When SnSSe in P21/m is calculated with r2SCAN, the calculated electronic band gap is 0.92 eV. When SnSSe (alloy, P-3m1) is measured, the band gap is 1.59 eV (nanostructure, diffuse reflectance). When a half-Heusler TiFeSb(110) slab (8.3 Å thick) is calculated with BLYP, the calculated electronic band gap is 0.00 eV. We ran revPBE on a (110) slab of gallium phosphide (GaP) (5.8 Å thick) and found that its calculated electronic band gap is 0.64 eV. As measured, bulk GaP (zincblende, F-43m) has a band gap of 2.25 eV (300 K). When ordered Mg0.5Cd0.5Te in #160 is calculated with PBEsol, the calculated electronic band gap is 1.28 eV. We ran PBEsol+D3 on an antifluorite lithium selenide(111) slab (10.3 Å thick) and found that its calculated electronic band gap is 3.49 eV. We ran HSE06@PBE on ordered Sb2Se0.5Te2.5 in #8 and found that its calculated electronic band gap is 0.53 eV. We ran HSE03 on a γ-tellurium dioxide(010) slab (10.2 Å thick) and found that its calculated electronic band gap is 3.80 eV. In the lab, bulk TeO2 (P41212) shows a band gap of 3.58 eV (powder, 295 K, diffuse reflectance). We ran PBE+D3(BJ) on 6H-CdI2 in P3m1 and found that its calculated electronic band gap is 2.22 eV. In experiments on CdI2 (hexagonal), the band gap is 3.47 eV. We ran HSE06 on the (010) surface of GeSi2N4 in P21/m (7.4 Å film) and found that its calculated electronic band gap is 2.19 eV. When ordered Mg0.75Zn0.25O in #215 is calculated with PBE, the calculated electronic band gap is 2.66 eV. When a C49 titanium disilicide(100) slab (5.3 Å thick) is calculated with r2SCAN, the calculated electronic band gap is 0.00 eV. Experimentally, bulk TiSi2 (C49, Cmcm) has a band gap of 0 eV (metallic, no gap). We ran PBE+D3(BJ) on the (110) surface of SnSe2 in I-42d (22.3 Å film) and found that its calculated electronic band gap is 1.07 eV. In experiments on bulk SnSe2 (phase not stated), the band gap is 1.0 eV (single crystal, indirect, forbidden transitions, optical absorption). We ran HSE06@PBE on antifluorite sodium selenide and found that its calculated electronic band gap is 2.84 eV. We ran HSE06@PBE on Zr2Br7Cl in P1 and found that its calculated electronic band gap is 4.17 eV. We ran optB88-vdW on Hf2ZrS6 in #12 and found that its calculated electronic band gap is 0.77 eV. We ran LDA on a Ge2Si(100) slab in #12 (5.9 Å slab, dangling bonds saturated with H) and found that its calculated electronic band gap is 1.52 eV.